Computed values

When orthorhombic In₂PAs (space group Pmn2₁) (sheared by +2.25% between the [010] and [001] axes) is calculated with DFT (r2SCAN), the theoretical band gap Eg is 0.54 eV.
We ran HSE06@PBE on tetragonal rutile tin(IV) oxide (-2.4% (110) biaxial strain) and found that its theoretical band gap Eg is 2.86 eV. As measured, unstrained SnO2 (rutile, P42/mnm) has a band gap of 3.8 eV (powder, UV-vis-NIR diffuse reflectance).
We ran DFT (r2SCAN) on orthorhombic HfSiO₄ (hafnium(IV) silicate) (space group Cmmm) (+2.4% (100) biaxial strain) and found that its theoretical band gap Eg is 2.53 eV. Measurements on unstrained HfSiO4 (amorphous) find a band gap of 6.0 eV.
We ran LAK on rhombohedral Ga₃AlSb₄ (space group R3m) and found that its theoretical band gap Eg is 0.84 eV.
When AlB7N8 (space group Amm2) is calculated with HSE06@PBE, the theoretical band gap Eg is 4.60 eV.
When trigonal SnGeS₄ (space group P3̄m1) (lattice fixed to that of SnGeSe₄) is calculated with DFT (r2SCAN), the theoretical band gap Eg is 0.29 eV.
We ran revPBE on Ba2YRuO6 (space group Fm-3m) (remark: doubtful: so small a gap may close between the k-points) and found that its theoretical band gap Eg is 0.07 eV.
When BaCaTi2O6 (space group Imm2) (+2% biaxial strain in the (100) plane) is calculated with B3LYP, the theoretical band gap Eg is 4.12 eV.
When rhombohedral Sr₂NBr (strontium nitride bromide) (space group R3̄m) is calculated with PBE+D3(BJ), the theoretical band gap Eg is 1.93 eV.
We ran DFT-PBE on HfSnS4 (space group P4/mmm) (at 1 GPa) and found that its theoretical band gap Eg is 0.00 eV.
We ran HSEsol on monoclinic SnSi₇ (space group Pm) and found that its theoretical band gap Eg is 0.42 eV.
When rhombohedral Hf₄ZrCN₄ (space group R3m) (+2% (0001) biaxial strain) is calculated with DFT-PBE, the theoretical band gap Eg is 0.00 eV.